Task: estimate the DFT-HSE06 result for Mg6Ir2Rh (space group P-3m1).
Answer: computed band gap Eg 0.0 eV

Q: What does DFT-HSE06 give for a (110) film of MnPtCuAl (with a thickness of about 11 Å)?
A: The computed band gap Eg is 0.0 eV.

Task: estimate the DFT-HSE06 result for Ti2Co3NiGe4 (space group C222).
Answer: computed band gap Eg 0.0 eV

Q: What does DFT-HSE06 give for chalcopyrite AgGaSe2 (space group I-42d)?
A: The computed band gap Eg is 1.4 eV.
When it is measured, the band gap is 1.83 eV.

Q: What does HISS+SOC give for MgAuZn2(100) surface (space group I4/mmm) (4.0-Å-thick slab)?
A: The computed band gap Eg is 0.0 eV.

Q: What does DFT (LDA) give for IrSnSe(110) surface (space group P21/c) (8.6-Å-thick slab)?
A: The computed band gap Eg is 0.0 eV.

Q: What does HISS give for InBiTe(010) surface (space group Pnma) (6.7-Å-thick slab)?
A: The computed band gap Eg is 0.9 eV.

Task: estimate the DD-RSH-CAM result for Ag2ZnSiS4 (space group C2).
Answer: computed band gap Eg 3.4 eV
Measurements on Ag2ZnSiS4 (Pc) find an optical gap of 3.28 eV.

Q: What does HSE12 give for CoAg3Cu2 (space group C2/m)?
A: The computed band gap Eg is 0.0 eV.

Q: What does vdW-DF2 give for a sheet of HgPtCl6 (space group C2/m) (2 layers thick)?
A: The computed band gap Eg is 1.2 eV.

Q: What does DFT (LDA) give for Ta3Ni2(110) surface (space group I4/mmm) (8.9-Å-thick slab)?
A: The computed band gap Eg is 0.0 eV.

Q: What does DFT-HSE06 give for In2ScAg3 (space group P4/mmm)?
A: The computed band gap Eg is 0.0 eV.

Task: estimate the DFT-PBEsol result for the (100) surface of HgZnSe2 (space group Pna21) (14.3 Å film).
Answer: computed band gap Eg 0.7 eV

Task: estimate the DFT-HSE06 result for BaRhPt2Ga4(10-10) surface (space group R-3m) (3.7-Å-thick slab).
Answer: computed band gap Eg 0.0 eV

Q: What does DFT-PBEsol give for Co3Pt3Ni(11-20) surface (space group R3m) (6.6-Å-thick slab)?
A: The computed band gap Eg is 0.0 eV.

Task: estimate the DFT-HSE06 result for a (110) film of LaSb (roughly 15 Å in thickness, outermost La sites occupied by Lu).
Answer: computed band gap Eg 0.0 eV

Q: What does r2SCAN+SOC give for TiAuAl(11-20) surface (space group P-6m2) (10.9-Å-thick slab)?
A: The computed band gap Eg is 0.0 eV.

Q: What does TM give for TiNi2Si6 (space group P-3m1)?
A: The computed band gap Eg is 0.0 eV.

Q: What does DFT-HSE06 give for ScMnPt2(100) surface (space group I4/mmm) (4.1-Å-thick slab)?
A: The computed band gap Eg is 0.0 eV.

Q: What does HSEsol give for a (110) film of Pb3S2I2 (roughly 12 angstroms thick, using the ordered phase's crystallographic axes, outermost lead atoms replaced by tin)?
A: The computed band gap Eg is 2.4 eV.

Task: estimate the HSE12s result for NbFeGe(010) surface (space group Pnma) (5.7-Å-thick slab).
Answer: computed band gap Eg 0.0 eV

Q: What does DFT-HSE06 give for the (110) surface of Cu4Zn4Al (space group I4/mmm) (11.0 Å film)?
A: The computed band gap Eg is 0.0 eV.

Task: estimate the vdW-DF3-opt1 result for Cr2Mn (space group P-3m1).
Answer: computed band gap Eg 0.0 eV

Task: estimate the HSEsol result for Ga3Al2SbN3As3 (space group P31m) (remark: doubtful: the cells may differ in a second way, such as a distortion that only some of them made, so their differences needn't come from the stated change).
Answer: computed band gap Eg 0.0 eV